Computed values

Formula & Symmetry & Case & measured & Functional & Remark & Result \\
\hline
AgGaTe2 (silver gallium telluride) & I-42d, No. 122 & - & band gap = 1.36 eV & HSE06@PBE & - & theoretical band gap E_g 1.08 eV \\
Ag1 Cu1 & P4/mmm, No. 123 & uniaxial [001] strain of +1.5% & - & MS2 & - & density of states within about 0.2 eV of the Fermi energy 0.278 states/eV per atom; ⟨v_F⟩ 10.15 10⁵ m/s \\
I4 Sb1 Tl1 & Cmmm, No. 65 & - & - & DFT-PBEsol & without LO-TO splitting & maximum zone-center phonon frequency (no LO-TO splitting) 148 1/cm \\
Al2 B4 N5 P1 & Cm, No. 8 & - & - & rev-vdW-DF2 & - & ΔH_f -0.72 eV per atom \\
B1 Ga1 N1 Sb1 & P3m1, No. 156 & - & - & DFT-PBEsol & - & cell volume per atom 15.0 Å³ per atom \\
Ge1 O6 Si2 & C2, No. 5 & ε = +1.5% along [100], all other strain components zero & - & GLLB-SC & - & electron effective mass m* 0.60 m0 \\
Ag2 As2 Cu1 Hg1 S6 & P1, No. 1 & - & - & DFT-r2SCAN & - & cell volume per atom 21.2 Å³ per atom \\
Hf1 O4 V1 & I-4m2, No. 119 & ferromagnetic configuration & - & DFT-PBEsol & - & ΔH_f -2.93 eV per atom \\
ordered SnS1.25Se0.75 & Cm, No. 8 & in the Mo4S5Se3 lattice & - & PBE+D3(BJ) & - & mean distance to the closest neighbouring atom 2.362 Å; average nearest-neighbor distance at the 6-coordinate Sn site 2.789 Å \\
Fe1 Ru1 & Pm-3m, No. 221 & - & - & DFT-r2SCAN & not the ground state; doubtful & cell volume per atom 13.2 Å³ per atom \\
Hf1 S3 Se3 W2 & - & 2D slab, under an in-plane biaxial strain of +0.5% & - & DFT-PBE & - & electron affinity (EA) 5.32 eV \\
Mo2 Nb1 & P-3m1, No. 164 & - & - & DFT-PBEsol & - & lowest zone-centre optic mode frequency (negative when imaginary) 204.0 1/cm \\